compound & space group & case & measured & method & result \\
\hline
OsRe3O8 & Immm & - & - & DFT (r2SCAN) & atomic volume 10.8 Å³/atom \\
AgAlSr & P6$_3$/mmc & - & - & DFT (r2SCAN) & volumetric mass density 4.55 g/cm3; E$_{compound}$ − E$_{competing}$ phases 72 meV atom⁻¹; cohesive energy per atom 2.98 eV/atom; electronic density of states at the Fermi level N(E$_F$) 0.55 per eV per atom \\
AlB$_2$Fe$_2$ MAB phase & - & double counting: fixed, bands: r2scan, kelvin: 600 & AlB2Fe2 (Cmmm): band gap = 0 eV (metallic, no gap) & r2SCAN+DMFT at 600 K with a fixed double counting, paramagnetic & DMFT spectral gap in the paramagnetic state 0.0 eV; largest persistent on-site moment along one axis in the paramagnetic DMFT solution 0.61 Bohr magnetons; maximum DMFT instantaneous local moment √⟨m_z²⟩ 1.74 Bohr magnetons \\
Nb$_5$Pd & Cmmm & - & - & DFT (r2SCAN) & bulk modulus 185 GPa \\
Ag$_2$CF$_6$O$_2$Rh & P$\bar{1}$ & start: HSE06 & - & spin-polarised G0W0@HSE06 & HSE06+G0W0 offset of the lowest empty d level above the conduction band minimum 0.00 eV \\
B$_2$CMo$_2$N$_3$TaZr$_3$ & Amm2 & - & - & DFT (r2SCAN) & atomic volume 11.3 Å³/atom \\
AgFeLiNbO$_5$ & Pca2$_1$ & - & - & DFT (r2SCAN) & atomic volume 12.2 Å³/atom \\
GaMoO$_5$Zn$_2$ & P3m1 & - & - & spin-polarised G0W0@HSE06 (with r2SCAN+U's spin-orbit coupling added) & conduction-band-edge exchange splitting ΔE$_{ex}$ (G₀W₀/HSE06 + SOC) 0.00 eV; HSE06+G0W0 band gap with spin-orbit coupling 2.12 eV; onset of unoccupied d states measured from E$_C$ (G0W0+SOC, HSE06 starting point) 2.12 eV \\